First-principles data

- CaMg$_5$Pt$_6$ (Cmmm): r2SCAN lattice constant a 4.282 Å, lattice constant b 12.85 Å, lattice constant c 7.093 Å, density 11.33 g/cm³, mean distance to the nearest neighbour 2.723 Å, shortest distance between two atoms 2.702 Å
- CrIr4 (I4/m): r2SCAN lattice constant a 6.008 Å, lattice constant c 3.787 Å, density 19.94 g/cm³, mean distance to the nearest neighbour 2.644 Å, shortest distance between two atoms 2.639 Å
- Ta$_2$WAlC$_2$ (P3m1): r2SCAN lattice constant a 3.075 Å, lattice constant c 18.98 Å
- Sc$_2$SbBi (P6$_3$/mmc), Ti-on-Sc substitution, 1-in-16 replacement: r2SCAN lattice constant a 4.197 Å, lattice constant c 13.76 Å, mean distance from the doped site to its 6 nearest neighbours 2.906 Å, change in volume per atom -1.083 %
- TaW3S4Se4 (Cm), Cl substituting for Se (site 4 of 4), 1 in 8: r2SCAN+D3(BJ) lattice constant a 25.36 Å, lattice constant b 3.258 Å, lattice constant c 5.644 Å, mean distance from the doped site to its 3 nearest neighbours 2.507 Å, change in volume per atom -0.826 %
- YBiO3 (C2/c): HSE06 lattice constant a 10.44 Å, lattice constant b 6.247 Å, lattice constant c 10.64 Å
- Ta2PtAl3 (P63/mmc): r2SCAN lattice constant a 5.163 Å, lattice constant c 8.001 Å, density 11.47 g/cm³, mean distance to the nearest neighbour 2.627 Å, mean distance from Ta to its 16 nearest neighbours 3.006 Å
- Sr$_5$N$_2$S$_2$ (C2/m): r2SCAN lattice constant a 13.99 Å, lattice constant b 4.920 Å, lattice constant c 8.083 Å, density 3.867 g/cm³, mean distance to the nearest neighbour 2.656 Å, β of the conventional cell 125.1 °
- TeS (P1), N-on-S substitution (site 3 of 3), 1-in-12 replacement: PBEsol lattice constant a 4.040 Å, lattice constant b 4.163 Å, lattice constant c 10.31 Å, mean distance from the doped site to its nearest neighbour 1.602 Å, change in volume per atom -2.583 %
- SrRuSn$_3$ (I4mm), Ga-on-Sn substitution (6-fold site), 1-in-15 replacement: r2SCAN lattice constant a 4.810 Å, lattice constant c 11.13 Å, mean distance from the doped site to its 2 nearest neighbours 2.381 Å, change in volume per atom -0.524 %
- PbSn2HgSe4 (P2/m): r2SCAN lattice constant a 7.343 Å, lattice constant b 4.239 Å, lattice constant c 7.356 Å, density 7.424 g/cm³, mean distance to the nearest neighbour 2.975 Å, mean distance from Hg to its 6 nearest neighbours 3.000 Å
- Nb3Se5 (P1): r2SCAN lattice constant a 6.089 Å, lattice constant b 7.471 Å, lattice constant c 8.282 Å
- FePt3Ni12 (Fmmm), Mn substituting for Ni (next to 8 Ni and 4 Pt), 1 in 24: r2SCAN lattice constant a 7.236 Å, lattice constant b 7.238 Å, lattice constant c 14.38 Å, mean distance from the doped site to its 12 nearest neighbours 2.596 Å, change in volume per atom 0.836 %
- TaRuCoPt (Pmmm), Mn-on-Co substitution, 1-in-8 replacement: PBEsol lattice constant a 3.733 Å, lattice constant b 3.765 Å, lattice constant c 3.927 Å, mean distance from the doped site to its 12 nearest neighbours 2.704 Å, change in volume per atom 0.435 %
- Ge4SeTe3 (Pmc21), Sb substituting for Ge (next to 1 Se), 6.25% Sb: r2SCAN lattice constant a 8.228 Å, lattice constant b 4.372 Å, lattice constant c 12.08 Å, mean distance from the doped site to its nearest neighbour 2.671 Å, change in volume per atom 0.099 %
- Mn$_4$SnSb$_3$ (P$\bar{6}$m2), In-on-Sn substitution, 1-in-4 replacement: PBEsol lattice constant a 4.000 Å, lattice constant c 10.82 Å, mean distance from the doped site to its 6 nearest neighbours 2.708 Å, change in volume per atom 0.006 %
- CaScS2 (R-3m), Cd substituting for Ca, 1 in 7: r2SCAN lattice constant a 3.781 Å, lattice constant c 19.39 Å, mean distance from the doped site to its 6 nearest neighbours 2.789 Å, change in volume per atom 0.225 %
- Sr2H3NO6 (P-62m), K substituting for Sr, 1 in 4: r2SCAN lattice constant a 6.647 Å, lattice constant c 3.601 Å, mean distance from the doped site to its 15 nearest neighbours 2.833 Å, change in volume per atom 2.841 %
- LiAgSO$_4$ (I$\bar{4}$): r2SCAN lattice constant a 5.079 Å, lattice constant c 7.496 Å
- K$_2$NiO$_2$ (I4/mmm): HSE06 lattice constant a 3.960 Å, lattice constant c 12.88 Å, density 2.777 g/cm³, mean distance to the nearest neighbour 2.101 Å, shortest distance between two atoms 1.689 Å [measured: a = 3.953, c = 12.853 Å]
- LaOH (R$\bar{3}$m): HSE06 lattice constant a 4.027 Å, lattice constant c 20.01 Å
- MgPbSnSe$_3$ (P3m1), Ga-on-Sn substitution, 1-in-4 replacement: r2SCAN lattice constant a 4.120 Å, lattice constant c 10.34 Å, mean distance from the doped site to its 6 nearest neighbours 2.933 Å, change in volume per atom -2.086 %
- H$_8$CdCuO$_4$Cl$_4$ (P$\bar{1}$), N-on-O substitution (2-fold site), 1-in-8 replacement: PBEsol lattice constant a 3.961 Å, lattice constant b 6.953 Å, lattice constant c 8.610 Å, mean distance from the doped site to its 2 nearest neighbours 1.037 Å, change in volume per atom 1.309 %
- Y$_3$SeS$_2$ (P$\bar{3}$m1), Sc-on-Y substitution (next to 6 S), 1-in-12 replacement: r2SCAN lattice constant a 3.945 Å, lattice constant c 9.682 Å, mean distance from the doped site to its 6 nearest neighbours 2.690 Å, change in volume per atom -1.214 %
- Z phase (NbCrN), W-on-Nb substitution, 1-in-8 replacement: r2SCAN lattice constant a 2.998 Å, lattice constant c 7.354 Å, mean distance from the doped site to its 5 nearest neighbours 2.162 Å, change in volume per atom -0.596 %
- RaCd$_2$As$_2$ (P$\bar{3}$m1), Si-on-As substitution, dopant: Si, 8.33%: r2SCAN lattice constant a 4.572 Å, lattice constant c 7.958 Å, mean distance from the doped site to its 4 nearest neighbours 2.687 Å, change in volume per atom -0.106 %
- Cr7Fe (R-3m), Mn substituting for Fe, 1 in 4: PBEsol lattice constant a 7.940 Å, lattice constant c 9.744 Å, mean distance from the doped site to its 8 nearest neighbours 2.431 Å, change in volume per atom 0.145 %
- AlB2-type zirconium diboride (P6/mmm), La-on-Zr substitution, 1-in-8 replacement: r2SCAN lattice constant a 3.196 Å, lattice constant c 3.663 Å, mean distance from the doped site to its 12 nearest neighbours 2.677 Å, change in volume per atom 5.016 %
- MnFe$_3$PdNi (Pm): r2SCAN lattice constant a 4.617 Å, lattice constant b 2.633 Å, lattice constant c 6.344 Å
- CaSb$_7$Te$_6$ (R3m), long dopant–dopant distance: r2SCAN lattice constant a 8.677 Å, lattice constant c 42.94 Å, shortest distance between the two Ca atoms 6.710 Å
- wurtzite ZnTe (P63mc), Sc substituting for Zn, 1 in 18: r2SCAN lattice constant a 4.344 Å, lattice constant c 7.143 Å, mean distance from the doped site to its 4 nearest neighbours 2.817 Å, change in volume per atom 2.074 %
- GdZn2Al2 (Fmmm): PBEsol lattice constant a 5.762 Å, lattice constant b 5.769 Å, lattice constant c 10.87 Å, density 6.289 g/cm³, mean distance to the nearest neighbour 2.590 Å, mean distance from Gd to its 16 nearest neighbours 3.256 Å